Formula & Symmetry & Case & Method & Remark & Result & expt. \\
\hline
VPdAu & Pmmm & +1% uniaxial strain along [001] & LDA & - & density of states N(E) averaged over approximately E$_F$ ± 0.2 eV 0.801 states/eV per atom & - \\
Cr$_2$PtCu intermetallic & P4/mmm, no. 123 & - & EV93 & - & density of states N(E) averaged over approximately E$_F$ ± 0.4 eV 0.951 states/eV per atom; maximum spin magnetic moment on a single atom 2.348 μ_B & - \\
Ca2CrNbO6 & C2/m & - & PBEsol & - & m$_e$* 0.69 m_0 & - \\
Sc$_3$PtAu$_2$ intermetallic & P4/mmm, no. 123 & - & r2SCAN & - & volume 18.8 Å3/atom & - \\
α-alane (AlH$_3$) & - & at 5 GPa & PBEsol & - & volume 7.2 Å3/atom & AlH3 (Pnnm) at ambient pressure: volume 9.52 Å³/atom (293 K, diffraction) \\
Ag3Cu2F7 & I4/mmm & at 16 GPa & CHGNet 0.3.0 (machine-learned potential) & - & volume 11.7 Å3/atom & - \\
W$_2$Re$_2$Se$_5$Te$_3$ & P3m1, no. 156 & - & TM & - & total magnetic moment per atom 0.05 μB/atom & - \\
C$_{23}$H$_{12}$F$_3$NO$_6$Se$_4$ & P-1, no. 2 & - & HSE06+D3(BJ) & doubtful & m$_e$* 5.71 m_0 & - \\
AlGaSe4Sr & P4/nbm & - & PBEsol & - & hole eff. mass (directional harmonic avg.) 0.686 m_0 & - \\
PbZn$_3$SeTe$_3$ & Amm2, no. 38 & on the lattice of HgZn3SeTe3 & r2SCAN & - & nearest-neighbor distance averaged over all atoms 2.603 angstrom; Pb-site bond length averaged over the 4 nearest neighbours 2.939 angstrom & - \\
TeAsBr & P3m1 & - & DD-r²SCANH & - & computed smallest direct gap 1.514 eV & - \\
La$_4$SiO$_8$ & C2/m, no. 12 & - & SevenNet-0 (machine-learned potential) & - & formation energy from the elements -3.12 eV atom⁻¹ & - \\